Q: What does DFT (PBEsol) give for FeSi-type RuGe (remark: doubtful: the gap is so narrow that the bands may be crossed or inverted)?
A: The theoretical band-gap energy is 0.14 eV.
In experiments on RuGe (P213), the band gap is 0.15 eV (B20 cubic, ceramic, electrical resistivity).

Q: What does r2SCAN meta-GGA give for In₂CF₂ (P3̄m1, no. 164)?
A: The theoretical band-gap energy is 0.00 eV.

Task: estimate the HISS+SOC result for η-AuSn₄ (Ccce, no. 68) ((010) plane strained biaxially by +1.6%, remaining dimensions unchanged).
Answer: theoretical band-gap energy 0.00 eV

Q: What does HSE06 hybrid DFT give for WPtRh (P4/nmm, no. 129)?
A: The theoretical band-gap energy is 0.00 eV.

Q: What does HSE06 hybrid DFT give for MgIn₂S₄ (I4̄, no. 82)?
A: The theoretical band-gap energy is 3.03 eV.

Q: What does TASK give for Ba₂MgS₂I₂ (I4/mmm, no. 139)?
A: The theoretical band-gap energy is 3.87 eV.

Task: estimate the HSE06 hybrid DFT result for L12 Pt3In (Pm-3m) (+1.6% biaxial strain in the (111) plane).
Answer: theoretical band-gap energy 0.00 eV
When unstrained Pt3In (Cu3Au type, Pm-3m) is measured, the band gap is 0 eV (a metal, no gap).

Task: estimate the HSE06 hybrid DFT result for Ga₃BiSeTe₅ (Cm, no. 8).
Answer: theoretical band-gap energy 0.52 eV

Q: What does DD-RSH-CAM give for Sc₅AlN₆ (Cmmm, no. 65)?
A: The theoretical band-gap energy is 1.37 eV.

Task: estimate the HSE06 hybrid DFT result for MoSi₂C₃ (P3m1, no. 156).
Answer: theoretical band-gap energy 0.00 eV

Q: What does HISS+SOC give for Li₅Ni (P6̄2m, no. 189) (with the lattice vectors of Li₅Pd)?
A: The theoretical band-gap energy is 0.00 eV.

Task: estimate the HSE06 hybrid DFT result for ZnS (P4₂/mnm, no. 136).
Answer: theoretical band-gap energy 3.52 eV
When ZnS (phase not stated) is measured, the band gap is 3.68 eV (300 K).

Task: estimate the HSE06 hybrid DFT result for chalcostibite CuSbS2 (Pnma) (-2.4% biaxial strain in the (001) plane).
Answer: theoretical band-gap energy 1.84 eV
In the lab, unstrained CuSbS2 (Pnma) shows a band gap of 1.5 eV (approximate).

Task: estimate the HSE06 hybrid DFT result for RaAlInTe₄ (I222, no. 23) (-1.2% [100] uniaxial strain).
Answer: theoretical band-gap energy 1.90 eV

Task: estimate the DFT (PBEsol) result for BeO (P42/mnm) (-2% uniaxial strain along [110]).
Answer: theoretical band-gap energy 7.12 eV
Experimentally, unstrained BeO (P63mc) has a band gap of 10.59 eV (ground-state structure, not zinc-blende).

Q: What does DFT-LDA give for Y₃CuGa₂Al₃ (P6̄2m, no. 189)?
A: The theoretical band-gap energy is 0.00 eV.

Task: estimate the DD-PBE0 result for Rb₂PbZnF₆ (Fm3̄m, no. 225) (under 5 GPa).
Answer: theoretical band-gap energy 7.34 eV

Task: estimate the r2SCAN+SOC result for Ta₂Mo (P4/mmm, no. 123).
Answer: theoretical band-gap energy 0.00 eV

Task: estimate the HSEsol result for Ti4ZrN4 (I4/m) (on the lattice of Hf4ZrN4).
Answer: theoretical band-gap energy 0.00 eV

Task: estimate the MS2 result for BP (P63/mmc).
Answer: theoretical band-gap energy 0.00 eV
Measurements on BP (F-43m) find a band gap of 2.0 eV (300 K).

Task: estimate the DFT-LDA result for kotulskite (PdTe) (P6₃/mmc, no. 194) (-0.75% [0001] uniaxial strain).
Answer: theoretical band-gap energy 0.00 eV
When unstrained PdTe (NiAs type, P63/mmc) is measured, the band gap is 0 eV (a metal, no gap).

Q: What does DFT-LDA give for PdAl₂F₆ (Fm3̄m, no. 225) (with the lattice vectors of PdTl₂F₆)?
A: The theoretical band-gap energy is 0.17 eV.

Q: What does r2SCAN+D3(BJ) give for AgAuBr₂Cl₂ (P1̄, no. 2) (biaxially strained by -1.5% in the (001) plane)?
A: The theoretical band-gap energy is 0.53 eV.

Q: What does HSE06+D3(BJ) give for BiSb₃STe₅ (Pm, no. 6) (+2.4% [001] uniaxial strain)?
A: The theoretical band-gap energy is 0.66 eV.